Calculated properties

## monoclinic Ca₂Nb₂O₇ (P2₁), silicon-on-niobium substitution
r2SCAN, against HSE06's band edges results
depth of the donor charge transition level from the CBM: 2.77 eV
defect acceptor level above the valence band edge: 1.83 eV
depth ΔE of the deepest defect level from the closer of Ec and Ev: 1.83 eV
defect-related photoluminescence (PL) peak energy: 1.15 eV
classical capture barrier: 0.20 eV

## CdGa4P4S (R3m), Ru on Cd's site
the study of a defect in HSE06 (with r2SCAN's lattice and size correction) results
depth of the defect donor level from the conduction band edge (HSE06 hybrid functional): 1.74 eV
EA − E_VBM of the defect (HSE06): 1.13 eV
deepest defect level from the nearest band edge (HSE06): 1.13 eV

## monoclinic Au₂TlSb₂(20-1) slab (C2/m)
r2SCAN+rVV10 results
work function Φ: 4.16 eV

## monoclinic Ti₅VC₃ (C2/m)
r2SCAN meta-GGA results
K0: 203 GPa

## tetragonal BeZnSi₂As₄ (I-4)
r2SCAN meta-GGA results
crystallographic density Dx: 4.42 g/cm^3
decomposition energy ΔEd (compound minus competing phases): 9 meV atom⁻¹
atomization energy per atom: 3.53 eV/atom

## rhombohedral Ba₃Ru₂O₉(0001) slab (R-3m)
r2SCAN meta-GGA results
work function Φ: 4.12 eV

## orthorhombic MgCd₂S₃ (Cmc2₁)
r2SCAN meta-GGA results
atomic volume: 24.4 Å³ per atom

## rock-salt CaTe (Fm-3m)
HSE06 hybrid DFT results
atomic volume: 32.5 Å³ per atom
experiment: volume = 31.93 Å³/atom (diffraction)

## hexagonal HoPtIn (P-62m), face: (0 0 1)
r2SCAN, with faces that a learned potential relaxed and DFT didn't results
nanoparticle formation energy ΔEf at a size of 5 nm, using slab models relaxed only with a machine-learned interatomic potential: -0.892 eV/atom

## orthorhombic Ac₂InTe(111) slab (Cmcm)
r2SCAN meta-GGA results
γ_surf: 0.60 J m-2

## orthorhombic ZrTi₂S (Cmcm)
r2SCAN meta-GGA results
atomic volume: 16.4 Å³ per atom

## monoclinic Ca₂LaTaO₆ (Pc)
derived from HSE06, and from the study of doping limits (r2SCAN, against HSE06's band edges) results
energy difference between the n-type and p-type doping limits: 2.18 eV

## monoclinic Pb₃O₂Br₂(001) slab (C2/m)
r2SCAN meta-GGA results
Ead (intact NH₃, r2SCAN): -0.29 eV

## orthorhombic antiperovskite Ba₃GeO
r2SCAN+rVV10 results
elongation of the Wulff shape: 1.04
flatness of the minimum-surface-energy crystal shape: 1.022
percentage area of the main crystallographic form in the equilibrium habit: 62 %
mean specific surface energy of the Wulff polyhedron: 0.61 J m-2
nanoparticle formation energy (size 5 nm): -1.412 eV/atom
sphericity of the Wulff shape: 0.92

## hexagonal Sr₅Cr₃O₁₂F (P6₃)
r2SCAN+U results
atomic volume: 15.2 Å³ per atom

## CaCu5-type YCu₅(0001) slab (P6/mmm), slab: large
r2SCAN meta-GGA results
r2SCAN Ead(H₂O): -0.92 eV
r2SCAN Ead(NH₃): -1.11 eV
E_ads(H₂O) − E_ads(NH₃) (r2SCAN): 0.186 eV